DFT results

Q: What does BLYP give for Cd₃HfRh₈ (P3m1, trigonal)?
A: The density of electronic states g(E) within roughly 0.4 eV on either side of the Fermi level is 0.908 states/eV per atom.

Q: What does AM05 give for RePd₆Au₂ (C2/m, monoclinic) (biaxially strained by +0.5% in the (010) plane)?
A: The calculated band gap is 0.00 eV.

Task: estimate the rVV10 result for HfTi₂SnS₈ (P3m1, trigonal) (at p = 1 GPa).
Answer: volume 21.1 Å³/atom

Q: What does GGA-PBEsol give for Y₄Si₅Ge (C2/m, monoclinic) (+1% uniaxial deformation along [001])?
A: The calculated band gap is 0.00 eV.

Task: estimate the GGA-PBEsol result for SiTe₂ (silicon ditelluride) (I4/mcm, tetragonal) (at p = 4.5 GPa).
Answer: calculated band gap 0.00 eV

Measurements on YNi2B2C (I4/mmm) find a band gap of 0 eV (a metal, no gap).
Q: What does revTPSS give for YNi₂B₂C (yttrium nickel borocarbide) (I4/mmm, tetragonal)?
A: The calculated band gap is 0.00 eV.

Task: estimate the HSE06+D3 result for C9H8BrNS (P-1).
Answer: calculated lowest direct bandgap 3.127 eV

Q: What does GGA-PBEsol give for MnCuSn (Pnma, orthorhombic)?
A: The bulk modulus B0 is 104 GPa.